Simulation summary

According to r2SCAN, AgZnF3 (Pnma) has a calculated Eg^dir of 1.995 eV.
According to SCAN, a sheet of HfTiS2Se2 has a calculated Eg^dir of 0.440 eV.
According to PBE, In2Ag4Cl5Br (P3m1) ((10-10) in-plane biaxial strain of +1%) has a calculated Eg^dir of 1.426 eV.
According to LDA, K2Te3 (Pnma) has a calculated Eg^dir of 0.681 eV.
According to LDA, NaLiMg2F6 (Amm2) (at p = 5 GPa) has a calculated Eg^dir of 7.293 eV.
According to PBE, YAlO3 (R3) has a calculated Eg^dir of 4.241 eV.
According to PBE+D4, Na6Se2O8FCl (Fm-3m) (on the lattice of Na6S2O8FCl) has a calculated Eg^dir of 4.077 eV.
According to PBEsol, Pb3Zn2S3Se2 (Cm) has a calculated Eg^dir of 1.122 eV.
According to HSE06, Pb3SnTi2O9 (Pmm2) (remark: doubtful: the step to a band edge, which was taken from another method's bands, may not hold here) has a calculated Eg^dir of 3.480 eV.
According to GW (G0W0 from PBE), cubic perovskite PbSnO3 has a calculated Eg^dir of 3.107 eV. In experiments on PbSnO3 (Fd-3m), the band gap is 2.8 eV (powder, UV-vis diffuse reflectance).
At the PBE0@PBE level, Mg2Cd3Zn3O8 (P3m1) shows a calculated Eg^dir of 2.392 eV.
According to PBEsol0, Ge4SSeTe2 (C2/m) has a calculated Eg^dir of 0.832 eV.